{"compound": "bilayer of BiTeI (Te-Bi-I from the bottom) on BiTeI (I-Bi-Te from the bottom) in AcB CbA stacking", "system": "sites lettered from the bottom, anions in capitals", "method": "optB86b-vdW", "remark": "not checked against measurements; sensitive to the choice of valence shells", "d_int (distance between the layers' facing atomic planes) [Å]": 3.207}
{"compound": "a-InGaZnO (In:Ga:Zn = 1:1:4)", "system": "O atom (bonded to 1 In and 3 Zn; 3.94 Å from the defect) at an O vacancy with one H 2.1 Å away (charge -1; as H on metal; the missing O was bonded to 1 Ga and 2 Zn; the metals nearest to the vacant site are Ga at 1.5 Å, Zn at 1.6 Å, Zn at 1.9 Å, Ga at 3.3 Å and Zn at 3.4 Å)", "method": "LAK on r²SCAN geometries", "remark": "such values missed their lab check; a learned potential made the glass; it may ionize in a larger cell; metals trap two of the electrons, and in HSE06 such forms are almost never as stable as charge +1; the sign means little, as η is near 1", "electric quadrupole coupling constant C_Q of the O-17 nucleus [MHz]": 2.16}
{"compound": "threefold-coordinated Si atom bonded to two Ge and one O close to the interface between a HfO2/SiO2 bilayer and Si0.75Ge0.25(001) epitaxially strained to Si", "system": "0.4 Å into the Si0.75Ge0.25 from interface 4, the lower (001) face of Si0.75Ge0.25 against SiO2, total charge 0, reaction: Si-F → bare Si + F in a nearby bond", "method": "DFT-HSE06", "remark": "one path at one site in one model; the bonds that change differ from those named; not checked against measurements", "energy barrier from the initial state to the transition state [eV]": 2.58, "backward barrier [eV]": 0.67, "energy of reaction (final minus initial state) [eV]": 1.90}
{"compound": "splitting of chemisorbed SiIN(CH3)2 into adsorbed SiN(CH3)2 and an iodine adatom on Si-terminated Mo5Si3(110)", "method": "optB88-vdW//rev-vdW-DF2", "remark": "not checked against measurements", "reaction energy for separately adsorbed reactants and products [eV]": -0.78}
{"compound": "gaseous As(NEt2)2(OH)", "system": "name: bis(diethylamino)(hydroxy)arsine", "method": "ωB97M-V//ωB97X-D3(BJ)", "N 2p contribution to the hole orbital after ionisation without geometry relaxation [%]": 64, "C 2p contribution to the hole orbital after ionisation without geometry relaxation [%]": 10, "As 4p contribution to the hole orbital after ionisation without geometry relaxation [%]": 10, "H 1s contribution to the hole orbital after ionisation without geometry relaxation [%]": 7, "rms radius of the orbital vacated by ionization without geometry relaxation [Å]": 2.0}
{"compound": "antipolar Pbca Hf0.5Zr0.5O2 (001) slab in vacuum (6 cation layers)", "system": "indexed on a 10.0 × 5.2 × 5.1 Å cell, Hf and Zr in alternate planes, bare, doped with 1 Ge for Hf per 53 Å² cell, dopants in the middle layers", "method": "r²SCAN+rVV10", "remark": "not checked against measurements; the k-mesh can miss a band edge", "ionization energy of the surface with the higher vacuum level [eV]": 7.14, "E_vac − E_VBM at the surface with the lower E_vac [eV]": 7.03, "EEA on the high-vacuum-level side of the film [eV]": 3.20, "depth of the conduction band minimum below the lower of the two surface vacuum levels [eV]": 3.09, "calculated band-gap energy (counting any surface states) [eV]": 3.94}
{"compound": "near-interface Ga dangling bond (3 × N back bonds) with NH2 added, Si3N4 on polar Al0.25Ga0.75N faces", "system": "0.6 Å into the Al0.25Ga0.75N from interface 1, the metal face, (0001), of Al0.25Ga0.75N against Si3N4", "method": "DFT-HSE06", "remark": "one site in one model; shallow levels aren't counted; a lower structure may be missing; the passivant also bonds to other atoms; the carrier is trapped on other atoms nearby; its depth differs with its charge", "q(EF = E_VBM), Al0.25Ga0.75N [e]": 2, "thermodynamically stable charge state at EF = E_CBM in Al0.25Ga0.75N [e]": 0.00}
{"compound": "OH-terminated anatase TiO2(001) (4.7 terminal OH nm⁻²)", "system": "Mg atom (in C5H5Mg; bonded to 5 C, and to 3 O of the surface) of the adsorbed product of the step O-H* + MgCp2 → O-Mg(C5H5)* + CpH, coverage 0.78 per nm²", "method": "HSE06 ΔSCF on r²SCAN+rVV10 geometries", "remark": "its lab check passed, but had no case like this; the real surface's full reconstruction is left out; its calibration, in a metal, may not carry over; the product may have lower forms", "Mg 2p3/2 BE (vs. E_vac of the adsorbate-free surface, one-point calibration to experiment) [eV]": 55.64}
{"compound": "(Ta, N) co-substituted perovskite SrZrO3 (1 Ta on Zr sites and 1 N on O sites per 8 formula units)", "system": "lowest arrangement found, stress-free, space group P1, pseudocubic axes a ≤ b ≤ c", "method": "DFT (LDA)", "remark": "not checked against measurements; includes local shifts around the defects", "mean Zr polar displacement along the a axis [Å]": 0.002, "average polar shift of Zr in the b direction [Å]": 0.001, "mean Zr polar displacement ⟨uc⟩ [Å]": 0.010}
{"compound": "wurtzite AlN", "space_group": "P63mc", "system": "vanadium (V, which isn't a vacancy) on Al's site, charge 0, spin 1, about C3v symmetry, nucleus: Al with 4 N at 1.88 to 1.90 Å, 3.13 Å from the atom with the most spin, mean of 6 alike", "method": "PBEsol on HSE06 geometries", "remark": "the isotropic part lacks core polarization", "isotropic hyperfine parameter a for ²⁷Al [MHz]": 9.92, "²⁷Al dipolar hyperfine coupling b (A∥ = a_iso + 2b) [MHz]": 0.82}
{"compound": "gaseous Me-amd", "system": "name: the neutral radical of the N,N'-dimethylacetamidinato ligand", "method": "G0W0@ωB97X-D3(BJ)//ωB97X-D3(BJ)", "remark": "not checked against measurements", "vertical ionization energy from occupied level 19 (counted from the HOMO, degenerate levels as one) [eV]": 23.9, "vertical ionization energy from occupied level 20 (counted from the HOMO, degenerate levels as one) [eV]": 26.6, "vertical ionization energy from occupied level 21 (counted from the HOMO, degenerate levels as one) [eV]": 27.3, "vertical ionization energy from occupied level 22 (counted from the HOMO, degenerate levels as one) [eV]": 29.2}
{"compound": "amorphous In-Ga-Zn oxide (In:Ga:Zn = 2:1:3)", "system": "Zn atom (bonded to 4 O; 2.40 Å from the defect) at interstitial H (charge -1; as a hydroxyl; nearest metals Zn at 2.4 Å, Ga at 2.5 Å, Ga at 2.5 Å, Ga at 2.6 Å and Zn at 3.3 Å)", "method": "HSE06 on r²SCAN geometries", "remark": "such values missed their lab check; a learned potential made the glass; metals trap two of the electrons, and in HSE06 such forms are almost never as stable as charge +1; includes a lasting rearrangement of the glass", "⁶⁷Zn C_Q [MHz]": 39.2}
{"compound": "a-HfO2 with F coverage of 6.7 nm⁻²", "system": "surface Hf atom (bonded to 7 O, and to F of the adsorbate; 3.7 Å below the adsorbate-free surface's top heavy atom) beside intact adsorbed ClF3, coverage 0.84 per nm²", "method": "HSE06 ΔSCF on r²SCAN+rVV10 geometries", "remark": "its lab check passed, but had no case like this; one small patch, and a learned potential made the glass; the surface is metastable, as it has a lower form; partly dissociated, with a bond stretched by over 18%; its calibration, in a metal, may not carry over; at best metastable, as a reacted form is lower; less sure for a transition metal in a compound", "Hf 4f7/2 BE (vs. E_vac of the adsorbate-free surface, one-point calibration to experiment) [eV]": 22.50}
{"compound": "reaction Co(acac)2(g) + 2 SiH4(g) → CoSi2(s) + 2 CH3CCH(g) + 2 HCHO(g) + 2 CO(g) + 5 H2(g)", "system": "acac: acetylacetonate", "method": "ωB97M-V with measured sublimation enthalpies and rev-vdW-DF2's formation energy of the solid", "remark": "this method missed its lab check", "reaction enthalpy at 298 K [eV]": 5.62}
{"compound": "product complex of the gas-phase ligand exchange WH2Cp2 + BCl3 → WHCp2Cl + BHCl2", "system": "singlet", "method": "ωB97X-D3(BJ)", "ΔS with respect to the free reactants at 298 K and 1 bar [J/(mol K)]": -161.0, "net Hirshfeld charge on the first reactant moiety [e]": 0.34}
{"compound": "diamond cubic Si", "space_group": "No. 227", "system": "Sn–Zn defect pair (SnSi–ZnSi), in its lowest form at each charge", "method": "DD-r²SCAN", "remark": "the spin is unsure", "charge-state transition level (0/-) referenced to the VBM [eV]": 0.41, "pressure coefficient of ε(0/-1) − EV [meV/GPa]": 2, "pressure coefficient of the energy separation from the (0/-1) level up to the CBM [meV/GPa]": -19}
{"compound": "gas-phase reaction Ga(SiH3)Cl2 → GaCl2 + SiH3", "method": "a collision-limit estimate on ωB97M(2)//PBE0-D3(BJ)", "remark": "not checked against measurements", "log10 of the upper-bound first-order rate constant (s⁻¹) in the high-pressure limit at 200 °C": -14.1, "log10 of the upper-bound first-order rate constant (s⁻¹) in the high-pressure limit at 300 °C": -8.5, "log10 of the upper-bound first-order rate constant (s⁻¹) in the high-pressure limit at 400 °C": -4.5}
{"compound": "the reaction acac* → CH3C(CH)O* + CH3CO* on Al-terminated NiAl(100)", "system": "acac: acetylacetonate", "method": "RPBE//rev-vdW-DF2", "remark": "the barrier may be too low, as DFT didn't follow the whole path", "intrinsic activation energy of the surface step, from the adsorbed reactant [eV]": 0.11}
{"compound": "amorphous oxide of In and Ga in the atomic ratio 1:1", "system": "Ga atom (bonded to 4 O at 1.79 to 1.89 Å) (the higher in coupling of 2 such), defect-free, quenched sample 5", "method": "LAK on r²SCAN geometries", "remark": "such values missed their lab check; a learned potential made the glass", "nuclear quadrupole coupling constant C_Q of ⁷¹Ga [MHz]": -15.5}
{"compound": "Ni3Sn4", "space_group": "No. 12", "system": "Ni3Sn4-type structure, axes b < c < a, β = 105°", "experiment": "a = 12.214, b = 4.06, c = 5.219 Å (diffraction, on the paper's own axes)", "method": "DFT-r2SCAN", "a [Å]": 12.177, "unit cell dimension b [Å]": 4.063, "unit-cell parameter c [Å]": 5.204, "beta [deg]": 105.11}
{"compound": "the reaction SiHCl3* → SiHCl2* + Cl* on Si-terminated tetragonal WSi2(112) precovered with 6.4 Br per nm²", "system": "1.24 nm² cell", "method": "RPBE//rev-vdW-DF2", "remark": "not checked against measurements; the surface itself rearranges; the layer rearranges into a higher form than its reference, and a lower one may exist; the layer has a lower arrangement that the search missed", "reaction energy for separately adsorbed reactants and products [eV]": 1.64}
{"compound": "HfSiO4", "space_group": "No. 141", "system": "La substitutional on Hf (LaHf), charge 0, spin 1/2, about C1 symmetry, nucleus: O with 1 Si at 1.59 Å, 1 Hf at 2.11 Å and 1 La at 2.45 Å, 2.41 Å from the atom with the most spin", "method": "DFT-HSE06", "remark": "the defect's images may have set the spin's place", "PAW-sphere p spin population of the atom [electrons]": 0.080}
{"compound": "GeAsSe", "space_group": "No. 52", "system": "Si at an interstitial site (Si_i)", "method": "G0W0@r²SCAN + r²SCAN+rVV10 relaxation energies", "remark": "a lower state may be missing; the guest may have taken a host atom's site; a charge may not be stable; not converged with the cell's size; not checked against measurements", "charge-state transition level (0/-) referenced to the VBM [eV]": 1.83}
{"compound": "amorphous In-Ga-Zn oxide (In:Ga:Zn = 2:3:1)", "system": "O atom (bonded to 1 In, 2 Ga and 1 Zn; 3.80 Å from the defect) at interstitial H (charge -1; as a hydroxyl; nearest metals Ga at 2.5 Å, In at 2.7 Å, Ga at 2.9 Å, In at 2.9 Å and Ga at 3.1 Å)", "method": "LAK on r²SCAN geometries", "remark": "such values missed their lab check; a learned potential made the glass; metals trap two of the electrons, and in HSE06 such forms are almost never as stable as charge +1", "electric quadrupole coupling constant C_Q of the O-17 nucleus [MHz]": 3.04}
{"compound": "glassy WO3", "system": "reaction W-O + H2 → W-H + H-O of one molecule with one W-O bond, at one 1.83 Å bond picked as typical, with the attacked W bonded to 6 O, and the leaving O to 2 W at an angle of 112° to the bond, before the molecule comes", "method": "r²SCAN+rVV10", "remark": "a learned potential made the glass; its cells are open ones, with large voids", "q_Bader(attacked W) [e]": 2.98, "QTAIM charge of the leaving O atom [e]": -1.06}
{"compound": "reaction Mo(CH2CHCH2)Cp(CO)2* → Mo(CH2CHCH2)Cp(CO)* + CO* on Mo(321) precovered with 10.8 H per nm²", "system": "1.67 nm² cell", "method": "harmonic transition-state theory on optB88-vdW//rev-vdW-DF2", "remark": "the same calculation in rev-vdW-DF2 missed its lab check on clean surfaces' barriers; the saddle has no imaginary mode on a rigid slab; may be too fast, as any rise to the separated fragments isn't counted", "base-10 logarithm of the reaction probability per incident gas molecule at 300 °C, if not blocked by the layer": 0.0}
{"compound": "the reaction NbI5* → NbI4* + I* on Si-terminated NbSi2(10-12) precovered with 6.5 CH3 per nm²", "system": "1.53 nm² cell", "method": "optB88-vdW//rev-vdW-DF2", "remark": "the same calculation in rev-vdW-DF2 missed its lab check on clean surfaces' barriers; the barrier may be far too high, as the path may not begin at the reactant's lowest pose; the surface itself rearranges; the layer rearranges into a higher form than its reference, and a lower one may exist; may include a further rebuilding of the surface; it binds differently on the clean surface", "change in transition-state energy from the clean surface, with both energies relative to the gas [eV]": 4.14}
{"compound": "α-In2Se3-type monolayer of Al2Se2Te (Se-Al-Te-Al-Se from the bottom)", "system": "relaxed from a polar start, fourfold metal below and sixfold above", "method": "DFT (LDA)", "remark": "not checked against measurements; another form is lower than the polar one", "valence band edge referenced to the upper vacuum level [eV]": -5.607, "E_CBM − E_vac (top side) [eV]": -5.184}
{"compound": "reconstructed α-cristobalite SiO2(101) with NH2, after replacing 2.5 NH2 per nm² by F", "system": "reaction NH2(surface) + HF(g) → F(surface) + NH3(g), 1.63 nm² cell", "method": "rev-vdW-DF2//r²SCAN+rVV10", "remark": "not checked against measurements; the surface is metastable, as it has a lower form", "average reaction energy from zero to this coverage [eV]": -0.76, "mean differential reaction energy over the coverage step from 1.2 per nm² to this coverage [eV]": -0.76}
{"compound": "non-crystalline In2O3", "system": "In atom (bonded to 6 O; 2.44 Å from the defect) at interstitial H (charge -1; as a hydroxyl; nearest metals In at 2.4 Å, In at 2.5 Å, In at 2.7 Å, In at 2.9 Å and In at 2.9 Å)", "method": "DFT-r2SCAN", "remark": "not checked against measurements; a learned potential made the glass; it may ionize in a larger cell; metals trap two of the electrons, and in HSE06 such forms are almost never as stable as charge +1; includes a lasting rearrangement of the glass; without the cell's charged background, about 0.2 eV higher per unit of positive charge; with the core hole its sign may differ", "In 1s binding energy shift in the initial-state approximation, relative to the In mean in the pristine film [eV]": -0.01, "In 1s binding energy shift without final-state effects, relative to the same atom in the absence of the defect [eV]": -0.27}
{"compound": "(110) surface of germanium with every outermost atom terminated by a single hydrogen atom", "system": "etch step (*Ge)(*GeH)2Ge• + NF3(g) → (*Ge)(*GeH)2GeF + NF2(g) (the dangling bond taking F from NF3), 1.36 nm² cell", "method": "HSE06-D3(BJ)//r²SCAN+rVV10 with a ωB97M-V cluster correction", "remark": "r2SCAN+rVV10 missed its lab check on barriers; semilocal DFT tends to lower or remove radicals' barriers", "activation energy from the adsorbed state [eV]": 0.36, "ETS (relative to separated reactants) [eV]": 0.25, "backward activation energy Ea,b (adsorbed products as reference) [eV]": 2.69, "maximum energy increase from any state to any later state along the reaction path, counting desorption [eV]": 0.36}
{"compound": "Nb", "space_group": "No. 229", "system": "Cl at an interstitial site (Cl_i), most stable site, Cl next to 6 Nb", "method": "DFT-r2SCAN", "d_min(Cl-Nb) [Å]": 2.28, "distance between the Cl atom and the closest Nb site of the perfect lattice [Å]": 1.66}